First-principles data

Within r²SCAN+rVV10, a sheet of ZrPtSb2Br2 in Pm (2 layers) (remark: doubtful: the cells may differ in a second way, such as a distortion that only some of them made, so their differences needn't come from the stated change) is found to have a density of electronic states g(E) within roughly 0.2 eV on either side of the Fermi level of 0.510 states/eV per atom.

The (0 1 0) surface of monoclinic AlIn$_2$N$_4$Sc in No. 8 (d$_{slab}$ = 8.5 Å) was studied in PBE (remark: doubtful: it includes the strain energy of another functional's geometry), where its E$_{surf}$ equals 1.38 J/m2.

Within HSE06@PBE, the (10$\bar{1}$0) surface of wurtzite CdSe in No. 186 (d$_{slab}$ = 11.2 Å) is found to have a calculated band gap E$_g$ of 1.95 eV. In experiments on bulk CdSe (hexagonal, P63mc), the band gap is 1.8 eV.

The (0 1 0) surface of monoclinic O$_2$Zr in No. 14 (d$_{slab}$ = 10.4 Å) was studied in PBEsol, where its conduction band minimum below the vacuum level equals 1.51 eV. In the lab, O2Zr (phase not stated) shows an electron affinity of 2.5 eV.

The (110) surface of Ti2HfCN2 in I4/mmm (6.6 Å film) was studied in PBEsol, where its average nearest-neighbor distance equals 2.082 Å, its z$_{max}$ − z$_{min}$ of the slab's atomic positions equals 4.577 Å and its shortest interatomic distance equals 1.990 Å.

The (1 1 0) surface of antifluorite K$_2$O (d$_{slab}$ = 4.5 Å) was studied in PBEsol, where its conduction band minimum below the vacuum level equals 1.27 eV.

The (0 0 1) surface of monoclinic Hf$_2$N$_2$O in No. 15 (d$_{slab}$ = 9.6 Å) was studied in LAK, where its conduction band minimum below the vacuum level equals 2.06 eV.

monoclinic AlAs$_2$Br$_2$Nb in No. 6 was studied in WC (remark: doubtful: it includes the strain energy of another functional's geometry), where its formation energy per atom equals -0.44 eV atom⁻¹.

Within PBEsol, the (11$\bar{2}$0) surface of trigonal AlAsInP in No. 156 (d$_{slab}$ = 8.1 Å) is found to have an IP of 5.36 eV.

monoclinic MoSi$_4$W in No. 12 was studied in PBEsol, where its a-axis length equals 8.450 Å, its b-axis lattice constant equals 3.198 Å, its lattice parameter c equals 6.396 Å, its density ρ equals 8.139 g/cm3, its average nearest-neighbor distance equals 2.591 Å and its interaxial angle β in the conventional cell equals 112.2 degrees.

A sheet of WMoSe4 in C2/m (3 layers) was studied in LDA, where its calculated band gap E$_g$ equals 0.99 eV. Measurements on Mo0.5W0.5Se2 (monolayer, P63/mmc) find an optical gap of 1.57 eV (monolayer, 300 K, photoluminescence).

The (010) surface of CoCuGeSi in Pmc21 (5.7 Å film) was studied in PBEsol, where its E$_{vac}$ − E$_F$ equals 4.14 eV.

Within PBE+D3, rhombohedral AlInO$_3$ in No. 161 is found to have a directional harmonic mean hole mass ⟨1/m$_h$*⟩⁻¹ of 3.007 m_0.

Within PBE, monoclinic GaPRu$_2$ in No. 4 is found to have a K$_0$ of 174 GPa.

Bi4Sb3AsSe6Te6 in Pm was studied in PBE+D3 (remark: doubtful: it includes the strain energy of another functional's geometry), where its energy relative to the composition-weighted average of Bi$_2$Sb$_2$Se$_3$Te$_3$ and Bi$_2$As$_2$Se$_3$Te$_3$ in their Cm forms equals 2.514 meV per atom.

Within LDA, Ru2Rh in C2/c is found to have a density of electronic states g(E) within roughly 0.2 eV on either side of the Fermi level of 0.835 states/eV per atom.

Within PET-MAD-S 1.6 (machine-learned potential), substitutional Al on the In site (next to 3 In and 11 Li) in trigonal In$_4$Li$_5$ in No. 164 (1 out of 16) is found to have a ΔE$_{sub}$ of 0.55 eV.

Mg substituting for Al in InGaAlSb3 in P3m1 (1 in 4) was studied in PBEsol, where its a-axis length equals 4.432 Å, its lattice parameter c equals 10.95 Å, its doped-site bond distance d$_{avg}$, averaged over the 4 nearest neighbours equals 2.751 Å and its per-atom volume change ΔV/V$_0$ equals 0.683 %.

Within PET-MAD-S 1.6 (machine-learned potential), monoclinic MoSi$_6$W$_2$ in No. 12 is found to have a formation energy per atom of -0.36 eV atom⁻¹.

Within LAK, a (11$\bar{2}$0)-oriented slab of AlAs$_2$B (film thickness ~9 Å, {110}-oriented with respect to the parent cubic axes) is found to have a conduction band minimum below the vacuum level of 4.35 eV.

Within PBE, the (100) surface of CsCNS in Pnma (4.1 Å film) is found to have an E$_{surf}$ of 0.07 J/m2.

Within r²SCAN, the (1 1 0) surface of cubic CdSm in No. 221 (d$_{slab}$ = 5.5 Å) is found to have an E$_{vac}$ − E$_F$ of 3.06 eV.

Sb substituting for As (next to 1 Al and 3 In) in In3Al4P5As2 in P1 (1 in 4) was studied in PBE, where its ΔE$_{sub}$ equals 0.80 eV.

Within PET-MAD-S 1.6 (machine-learned potential), a neutral Ge-on-Sn antisite in Sn2Si5Ge7 in Imm2 (28-atom cell, from the pure elements) is found to have a formation energy E$_f$ of -0.16 eV.

Within PBE, a (110)-oriented slab of NiPt (approx. thickness: 12 Å, orientation: {100} (parent cubic basis), substitution: Cu for outermost Pt) is found to have a magnetic moment per atom of 0.46 μB per atom.

Substitutional I on the Te site (site 4 of 4) in triclinic Se$_5$Te$_4$ in No. 1 (25% I doping) was studied in r²SCAN, where its calculated gap between the highest occupied and lowest unoccupied levels equals 0.000 eV.

NbWS3Te in Pmm2 was studied in vdW-DF-cx, where its density of electronic states g(E) within roughly 0.4 eV on either side of the Fermi level equals 0.464 states/eV per atom.

Within PBEsol, a neutral iron-on-aluminum antisite in AlFeBi₂O₆ in #146 (supercell of 40 atoms) (remark: not the ground state) is found to have a calculated gap between the highest occupied and lowest unoccupied levels of 0.000 eV and a calculated widest DOS gap near the Fermi level E$_F$ of 0.204 eV.

Within PET-OMat-S (machine-learned potential), a neutral In vacancy in orthorhombic AlInSb$_2$ in No. 31 (vs. pure elements, 32 atoms/cell) is found to have a formation energy E$_f$ of 2.20 eV.

Within PBEsol, the (1 0 0) surface of tetragonal AlCoRu in No. 107 (d$_{slab}$ = 4.3 Å) is found to have a magnetic moment per atom of 0.50 μB per atom.

Within PBE+D4, the (0 1 0) surface of sinoite (N$_2$OSi$_2$) (d$_{slab}$ = 5.5 Å) (remark: doubtful: it includes the strain energy of another functional's geometry) is found to have an E$_{surf}$ of 2.25 J/m2.

Within PBE, tetragonal HgTe$_2$Zn in No. 115 is found to have a Hill-averaged shear modulus G$_H$ of 20.95 GPa, a modulus of elasticity (Hill average) of 55.25 GPa, a c$_{11}$ of 79.54 GPa, a c$_{12}$ of 27.12 GPa, a c$_{13}$ of 43.56 GPa and a c$_{33}$ of 69.57 GPa.